Formula  Space group  System  Theory  Remark  Result  measured
Ga$_{4}$Te$_{2}$SeS  Cm  -  r²SCAN+D3(BJ)  -  mean distance from Ga to its 4 nearest neighbours 2.508 Å  -
Nb$_{3}$AsP$_{2}$  Cm  point defect C$_{As}$ (site 1 of 2), C doping level: 25%  DFT (PBEsol)  -  density of states within about 0.4 eV of the Fermi level 0.314 states/eV per atom  -
HfNbS4  P-3m1  N substituting for S (next to 3 Hf), 25% N  r²SCAN+D3(BJ)  -  density of states within about 0.4 eV of the Fermi level 0.559 states/eV per atom  -
Zn$_{3}$STe$_{2}$  P3m1  point defect Bi$_{Te}$ (site 2 of 2), Bi doping level: 12.5%  DFT (PBEsol)  doubtful: the moment doesn't fit the electron count, so bands are partly filled on this k-mesh  theoretical gap between filled and empty levels 0.000 eV  -
LiO  P-62m  neutral O vacancy (site 1 of 2), 36-atom cell  r²SCAN0  -  theoretical widest gap near the Fermi level 5.776 eV; theoretical gap between filled and empty levels 5.776 eV  undoped LiO (P63/mmc): optical gap = 3.0 eV (powder, 295 K, UV/Vis diffuse reflectance)
SnSi$_{2}$Ge$_{3}$(100)  Pmn2$_{1}$  8.2 Å film with H-terminated surfaces  rev-vdW-DF2  -  ionization potential 4.8 eV  -
FePtGa2  P4/mmm  (110) surface, 4.2 Å film  DFT (PBEsol)  doubtful  density of states within about 0.2 eV of the Fermi level 1.524 states/eV per atom  -
Pt$_{3}$SnS$_{2}$Se$_{6}$  -  freestanding sheet  HSE03  -  theoretical band gap 1.6 eV  -
beta-MnO$_{2}$(001)  -  5.7 Å thick film  PW91  not the ground state; doubtful: it includes the strain energy of another functional's geometry  surface energy 1.5 J/m²  -
TaSiC$_{2}$(11$\bar{2}$0)  P3m1  4.8 Å thick film  DFT (PBEsol)  -  work function 4.4 eV  -
SnGeS$_{2}$(010)  Cm  3.9 Å thick film  HSE06@PBE  -  electron affinity 3.6 eV  -
Mo$_{2}$Se$_{2}$STe  -  freestanding sheet  DFT (PBEsol)  doubtful  electron affinity 3.6 eV  -